DFT results

With PBE0@PBE, we obtain for rhombohedral hafnium silicate [No. 166] a computed E_g (direct) of 6.223 eV.
With GW (G₀W₀@PBE), we obtain for Zn2STe [P-4m2] (-3% biaxial strain in the (001) plane, other dimensions held) a computed E_g (direct) of 1.672 eV.
As measured, Mg0.5Zn0.5O (alloy, P63mc) has a band gap of 4.5 eV (film). With TPSS, we obtain for trigonal ordered Mg0.5Zn0.5O [No. 156] (+3% [0001] uniaxial strain, lateral dimensions fixed) a computed E_g (direct) of 1.834 eV.
Experimentally, AlP (F-43m) has a smallest direct gap of 3.62 eV (zincblende, 298 K). With GW (G₀W₀@PBE), we obtain for zinc blende aluminum phosphide [No. 216] a computed E_g (direct) of 4.141 eV.
In experiments on BaSnO3 (Pm-3m), the smallest direct gap is 3.5 eV (single crystal, onset of direct absorption, approximate, ellipsometry). Calculations on cubic perovskite barium stannate (P4mm starting geometry) with TPSS yield a computed E_g (direct) of 1.509 eV.
With DFT-PBEsol, we obtain for inverse spinel cadmium indate [No. 74] (remark: doubtful: the gap is so narrow that the bands may be crossed or inverted) a computed E_g (direct) of 0.019 eV.
With GW (G₀W₀@PBE), we obtain for trigonal ordered Hg0.5Mg0.5S [No. 156] a computed E_g (direct) of 1.405 eV.
Measurements on BaTiO3 (tetragonal, P4mm) find a smallest direct gap of 3.13 eV (single crystal, 298 K, from k^2 extrapolation, optical absorption edge). Calculations on tetragonal BTO [No. 87] with hybrid DFT (HSE06) yield a computed E_g (direct) of 4.006 eV.
Calculations on a sheet of HgSbSe2S with DFT-PBEsol yield a computed E_g (direct) of 0.795 eV.
Experimentally, ScN (rock-salt, Fm-3m) has a smallest direct gap of 2.1 eV. With B3LYP, we obtain for layered hexagonal scandium nitride a computed E_g (direct) of 2.678 eV.
Calculations on monoclinic ordered GeS0.125Se0.5Te0.375 [No. 6] (under uniaxial strain of +3% in the [010] direction) with rev-vdW-DF2 yield a computed E_g (direct) of 0.612 eV.
Calculations on trigonal Ge2SbGaSe5 [No. 156] with hybrid DFT (HSE06) yield a computed E_g (direct) of 0.589 eV.
Calculations on a two-dimensional crystal of Zn3GeSSe2Te with hybrid DFT (HSE06) yield a computed E_g (direct) of 2.084 eV.
In the lab, LaScO3 (Pnma) at ambient pressure shows a band gap of 6.0 eV (onset of optical conductivity). With DFT (r2SCAN), we obtain for trigonal lanthanum scandate [No. 156] (pressurized to 6 GPa) a computed E_g (direct) of 4.411 eV.
Calculations on orthorhombic TaPb2ScO6 [No. 38] with HSEsol yield a computed E_g (direct) of 3.869 eV.
Calculations on tetragonal Sc2YN3 [No. 123] (+1.5% biaxial strain parallel to (100), zero out-of-plane strain) with hybrid DFT (HSE06) yield a computed E_g (direct) of 0.910 eV.
When Mg0.25Zn0.75S (alloy, P63mc) is measured, the band gap is 3.95 eV (film, 300 K, optical transmission). Calculations on monoclinic ordered Mg0.25Zn0.75S [No. 8] with DFT-PBE yield a computed E_g (direct) of 2.256 eV.
When SiO2 (P42/mnm) is measured, the optical gap is 8.75 eV (single crystal, 290 K, optical absorption threshold). Calculations on beta-quartz silica with mBJ yield a computed E_g (direct) of 8.258 eV.
With r²SCAN+rVV10, we obtain for trigonal ordered In0.75Ga0.25Se0.75S0.25 [No. 156] (+2.4% isotropic strain within the (0001) plane) a computed E_g (direct) of 0.420 eV.
Calculations on orthorhombic ZrH4 [No. 63] with DFT-PBEsol yield a computed E_g (direct) of 1.413 eV.
With PBEsol0, we obtain for hexagonal AlScY2O6 [No. 187] (pressurized to 6 GPa) a computed E_g (direct) of 5.612 eV.
Calculations on SnGeSi6 [Pm] (+1.5% uniaxial strain along [010]) with DFT-PBEsol yield a computed E_g (direct) of 0.323 eV.
Calculations on Mg3PSb [P3m1] (at 2 GPa) with PBE0@PBE yield a computed E_g (direct) of 2.070 eV.
Calculations on GeSb2Se2Te2 [R3m] with hybrid DFT (HSE06) (remark: doubtful: the k-points may have missed a band edge, or a crossing of bands) yield a computed E_g (direct) of 0.400 eV.
Calculations on antifluorite Li2S [Fm-3m] with GW (G₀W₀@PBE) yield a computed E_g (direct) of 6.072 eV.
Calculations on trigonal lithium metathioborate [No. 156] (under uniaxial strain of -1% in the [0001] direction) with HSE06@PBE yield a computed E_g (direct) of 2.393 eV.
Calculations on trigonal ordered WSe0.5Te1.5 [No. 156] with DFT (LDA) yield a computed E_g (direct) of 0.875 eV.
Calculations on a two-dimensional crystal of BiSc2SbSe4Te2 (biaxial strain ε_∥ = -1%) with DFT-PBEsol yield a computed E_g (direct) of 1.341 eV.
With vdW-DF-cx, we obtain for CaCl2-type calcium bromide (+2.4% biaxial strain parallel to (100), zero out-of-plane strain) a computed E_g (direct) of 4.534 eV.
Calculations on a sheet of SnSe with HSE06@PBE yield a computed E_g (direct) of 0.974 eV.
When W0.75Mo0.25S2 (alloy, P63/mmc) is measured, the optical gap is 1.9 eV (1 layer, reflectance contrast at room temperature). Calculations on orthorhombic ordered W0.75Mo0.25S2 [No. 44] (under uniaxial strain of -4.5% in the [100] direction) with DFT (LDA) yield a computed E_g (direct) of 1.322 eV.
In the lab, ZnTe (F-43m) shows a band gap of 2.3 eV (bulk). With GW (G₀W₀@PBE), we obtain for zinc telluride a computed E_g (direct) of 2.070 eV.